crystal & space group & system & method & remark & result & lab value \\
\hline
RhTeBr & - & O$_\text{Br}$ defect in a sheet, substituted fraction x = 1/12 & HSE06 & - & lattice constant a 3.708 Å; lattice constant b 6.670 Å; height between the outermost atoms 3.134 Å; mean distance from the doped site to its 3 nearest neighbours 2.118 Å; change in area per atom -1.776 % & - \\
CaRuAsF & P4/nmm & - & r²SCAN & - & lattice constant a 4.053 Å; lattice constant c 8.109 Å; density 5.862 g/cm³; mean distance to the nearest neighbour 2.396 Å; shortest distance between two atoms 2.370 Å & - \\
1T-HfSe2 & P-3m1 & In substituting for Hf, 25% In & r2SCAN+D3(BJ) & - & lattice constant a 3.786 Å; lattice constant c 6.106 Å; mean distance from the doped site to its 6 nearest neighbours 2.741 Å; change in volume per atom 0.072 % & - \\
ScInS$_{2}$ & P6$_{3}$/mmc & Te$_\text{S}$ defect, substituted fraction x = 1/16 & r²SCAN & doubtful: the cells may differ in a second way, such as a distortion that only some of them made, so their differences needn't come from the stated change & lattice constant a 3.757 Å; lattice constant c 15.35 Å; mean distance from the doped site to its 3 nearest neighbours 2.962 Å; change in volume per atom 4.122 % & - \\
VGe$_{2}$ & P6$_{2}$22 & - & r²SCAN & - & lattice constant a 4.778 Å; lattice constant c 6.563 Å; density 7.534 g/cm³; mean distance to the nearest neighbour 2.584 Å; mean distance from Ge to its 10 nearest neighbours 2.689 Å & a = 4.806, c = 6.634 Å (C40 (CrSi2 type), metastable, synthesized at high pressure, X-ray powder diffraction) \\
trigonal Se & P3121 & Ge substituting for Se, 3.7% Ge & r2SCAN+rVV10 & - & lattice constant a 4.234 Å; lattice constant c 5.036 Å; mean distance from the doped site to its 2 nearest neighbours 2.479 Å; change in volume per atom -2.852 % & - \\
HfTaNb$_{4}$N$_{6}$ & P$\bar{6}$m2 & - & r²SCAN & - & lattice constant a 2.989 Å; lattice constant c 16.73 Å & - \\
TiRuRhAl & F$\bar{4}$3m & Ga$_\text{Al}$ defect, substituted fraction x = 1/8 & r²SCAN & - & lattice constant a 6.049 Å; mean distance from the doped site to its 8 nearest neighbours 2.629 Å; change in volume per atom 0.036 % & - \\
TiMo$_{2}$Ge$_{6}$ & C222 & - & r²SCAN & - & lattice constant a 4.894 Å; lattice constant b 8.429 Å; lattice constant c 6.662 Å & - \\
TbScGe & - & (001) film, about 8 Å thick & PBEsol & - & lattice constant a 4.186 Å; mean distance to the nearest neighbour 2.932 Å; height between the outermost atoms 5.296 Å & - \\
Mg2Si2P3As & C2 & Te substituting for P (site 2 of 2), 1 in 12 & r²SCAN & - & lattice constant a 11.85 Å; lattice constant b 5.820 Å; lattice constant c 5.799 Å; mean distance from the doped site to its 4 nearest neighbours 2.722 Å; change in volume per atom 2.105 % & - \\
ε-Fe2N-type W$_{2}$C & - & Cr$_\text{W}$ defect, substituted fraction x = 1/18 & r²SCAN & - & lattice constant a 5.205 Å; lattice constant c 4.730 Å; mean distance from the doped site to its 3 nearest neighbours 2.014 Å; change in volume per atom -1.052 % & - \\
MgB7 & C2/m & N substituting for B (site 2 of 5), 1 in 56 & r²SCAN & - & lattice constant a 10.00 Å; lattice constant b 10.56 Å; lattice constant c 5.889 Å; mean distance from the doped site to its 3 nearest neighbours 1.563 Å; change in volume per atom -0.125 % & - \\
Ti$_{3}$Sn & Pm$\bar{3}$m & Mg$_\text{Ti}$ defect, substituted fraction x = 1/24 & r²SCAN & - & lattice constant a 4.162 Å; mean distance from the doped site to its 12 nearest neighbours 2.978 Å; change in volume per atom 0.520 % & - \\
Al$_{2}$In$_{13}$Ga$_{9}$Se$_{24}$ & P31m & near pair & r2SCAN+D3(BJ) & - & lattice constant a 6.748 Å; lattice constant c 33.15 Å; shortest distance between the two Al atoms 2.648 Å & - \\
YZn$_{2}$Ga$_{2}$ & I4/mmm & La$_\text{Y}$ defect, x_La = 20% & r²SCAN & doubtful: the k-mesh, or the interpolation on it, may be too coarse & lattice constant a 4.131 Å; lattice constant c 10.70 Å & - \\
La$_{5}$ZnPb$_{3}$ & P6$_{3}$/mcm & - & r²SCAN & - & lattice constant a 9.824 Å; lattice constant c 6.980 Å & - \\
Sb$_{2}$Se$_{2}$Te & R3m & - & r2SCAN+D3(BJ) & - & lattice constant a 4.111 Å; lattice constant c 29.56 Å & a = 4.112, c = 29.495 Å (diffraction) \\
Fe$_{2}$Si & P$\bar{3}$m1 & Pt$_\text{Si}$ defect, substituted fraction x = 1/12 & PBEsol & - & lattice constant a 3.906 Å; lattice constant c 4.801 Å; mean distance from the doped site to its 8 nearest neighbours 2.483 Å; change in volume per atom 1.724 % & - \\
Ba2Mg2Ga & P-1 & - & r²SCAN & - & lattice constant a 7.102 Å; lattice constant b 7.106 Å; lattice constant c 8.027 Å & - \\
TaCu$_{4}$Zn$_{5}$ & P4/mmm & - & r²SCAN & - & lattice constant a 2.858 Å; lattice constant c 16.03 Å & - \\
Y$_{3}$Ir$_{2}$In$_{4}$ & P$\bar{6}$ & Au$_\text{Ir}$ defect (next to 3 In and 6 Y), x_Au = 16.7% & r²SCAN & doubtful: the k-mesh, or the interpolation on it, may be too coarse & lattice constant a 7.725 Å; lattice constant c 3.965 Å & - \\
Ga2PSb & C2/m & - & r²SCAN & doubtful: the k-mesh, or the interpolation on it, may be too coarse & lattice constant a 6.400 Å; lattice constant b 3.730 Å & - \\
LaFAt2 & R3m & Te substituting for At (site 1 of 2), 1 in 14 & r2SCAN+D3(BJ) & - & lattice constant a 4.299 Å; lattice constant c 24.60 Å; mean distance from the doped site to its 6 nearest neighbours 3.369 Å; change in volume per atom -0.641 % & - \\